* NiPtSi2 (Pmc2_1), (010) face, film thickness 11.7 Å: DFT-r2SCAN work function 4.71 eV
* ordered Si0.5Ge0.5O2 (P2_1/c): SevenNet-0 (machine-learned potential) enthalpy of formation -2.13 eV per atom
* MgIn2S4 (Fd-3m): DFT (LDA) enthalpy of formation -0.94 eV per atom
* HfSSe, two-dimensional crystal: DFT-PBE alloy formation energy referenced to the corresponding HfS2 and HfSe2 sheets 2.265 meV per atom
* Se4Ta3 (C2/m): MACE-MPA-0 (machine-learned potential) mean atomic volume 19.9 Å3/atom
* AgCo2 (I4/mmm): EAM (force field) modulus of rigidity (Hill average) 51.31 GPa, Young's modulus E in the Hill approximation 138.3 GPa, elastic constant C11 235.3 GPa, elastic constant C12 89.78 GPa, elastic constant C13 135.9 GPa, elastic constant C33 175.7 GPa
* AsNiP (Pca2_1), neutral Ni monovacancy, pure-element reservoirs, 24-atom supercell: DFT-PBEsol formation energy E_f 3.65 eV
* Fe4Te3S5 (R3): DFT-PBEsol (remark: doubtful: it includes the strain energy of another functional's geometry) enthalpy of formation -0.39 eV per atom
* ordered Ta0.5Nb0.5N (P-6m2), (11-20) face, film thickness 5.9 Å: DFT-r2SCAN work function 4.32 eV
* TaNbO5 (Cm), (010) surface, 3.9 Å film: DFT-PBE CBM depth below vacuum 3.97 eV
* O2Zr (P4_2/nmc): rigid-ion Morse (force field) (remark: doubtful) mean atomic volume 11.0 Å3/atom; vs lab value: volume = 11.13 Å³/atom (diffraction)
* Ni3Cu3Sn2 (Pm), Cd substituting for Sn (site 2 of 2), 12.5% Cd: DFT-r2SCAN lattice parameter a 4.602 Å, unit cell dimension b 4.277 Å, lattice parameter c 5.343 Å, ⟨dNN⟩ (dopant site, 12-fold coordination) 2.682 Å, atomic volume change ΔΩ/Ω0 -0.219 %
* Cs2O8SeTe (I-4m2): PBE+D3(BJ) (remark: doubtful: it includes the strain energy of another functional's geometry) enthalpy of formation -0.87 eV per atom
* PbS2Sn (P4/mmm), (110) face, film thickness 8.8 Å: DFT-PBEsol γ_surf 0.32 J m-2
* wurtzite CSi, (10-10) face, 13.3-Å-thick slab passivated with hydrogen: PET-OMAD-S (machine-learned potential) excess energy per unit surface area vs. the bulk and free H2 molecules -0.029 J m-2
* Ni2PdPt (Pmmm), (110) face, film thickness 6.5 Å: MACE-MPA-0 (machine-learned potential) γ_surf 1.63 J m-2
* LaYAl2O6 (R32), neutral La vacancy, 40-atom cell: DFT-r2SCAN net magnetic moment of the simulation cell (spin only) 3 μ_B, maximum local spin moment 0.336 μ_B
* GeO12Si4Sn (C2): DFT-PBEsol enthalpy of formation -2.41 eV per atom
* OZn: DFT-r2SCAN lattice parameter a 3.239 Å, lattice parameter c 5.231 Å, theoretical density 5.688 g/cc, mean NN distance 1.975 Å, smallest interatomic separation 1.975 Å; vs lab value: a = 3.25, c = 5.19 Å (zincite), density = 5.675 g/cm³ (zincite, 298 K, theoretical, from X-ray diffraction)
* CdNiO2 (R-3m), neutral O self-interstitial, 32 atoms/cell: DFT-PBEsol largest displacement magnitude among host-lattice atoms 0.608 Å
* AsGa3N2 (I-4m2), (100) face, film thickness 3.5 Å: DFT-PBE mean density of states in a window of roughly ±0.2 eV centred on EF 0.107 states/eV per atom
* Ba2GeSi (Amm2), (010) surface, 10.0 Å film: AM05 (remark: doubtful: it includes the strain energy of another functional's geometry) γ_surf 0.92 J m-2
* La2O3 (C2/m), neutral La monovacancy, 30-atom supercell at -2.4% (10-10) epitaxial strain: DFT (LDA) net magnetic moment of the simulation cell (spin only) 3 μ_B, maximum local spin moment 0.305 μ_B
* ordered Sc2S1.5Se1.5, neutral S monovacancy (3-fold site) in a sheet, 20 atoms/cell: DFT-PBE vertical distance between the top and bottom atoms 6.317 Å, average nearest-neighbor outward relaxation at the defect site 0.192 Å, largest displacement magnitude among host-lattice atoms 0.218 Å
* HfO4Si (Cmmm): HSE06@PBE theoretical VBM–CBM gap 3.66 eV; vs lab value: HfO4Si (amorphous): band gap = 6.0 eV
* Ga2AlNAs2 (Imm2), (010) surface, 5.7 Å film: DFT-PBE mean NN distance 2.197 Å, height difference between the highest and lowest nuclei in the film 4.590 Å, smallest interatomic separation 1.940 Å
* Bi2Li9Sb (Immm): vdW-DF2 theoretical VBM–CBM gap 0.60 eV
* B6Mn2Ti (R-3m): DFT-PBE mean density of states in a window of roughly ±0.4 eV centred on EF 0.436 states/eV per atom, spin polarization near the Fermi level 1.77 %, maximum local spin moment 1.974 μ_B, enthalpy of mixing ΔH_mix from the P6/mmm end members MnB2 and TiB2 47.58 meV per atom
* Ag3NaO12Sb2Ta2 (R3): SevenNet-0 (machine-learned potential) mean atomic volume 12.3 Å3/atom
* AsMnSbTi (P3m1), (11-20) face, film thickness 5.6 Å: DFT-PBEsol (remark: doubtful: it includes the strain energy of another functional's geometry) γ_surf 1.47 J m-2
* Zr4Si5Ge3 (Cm): DFT-PBEsol average nearest-neighbor distance around Ge (CN = 6) 2.674 Å, average nearest-neighbor distance around Si (CN = 6) 2.654 Å
* WSiC2 (P63mc): DFT-PBEsol wavenumber of the lowest-lying optical phonon at the Brillouin zone centre (negative if imaginary) 49.63 cm-1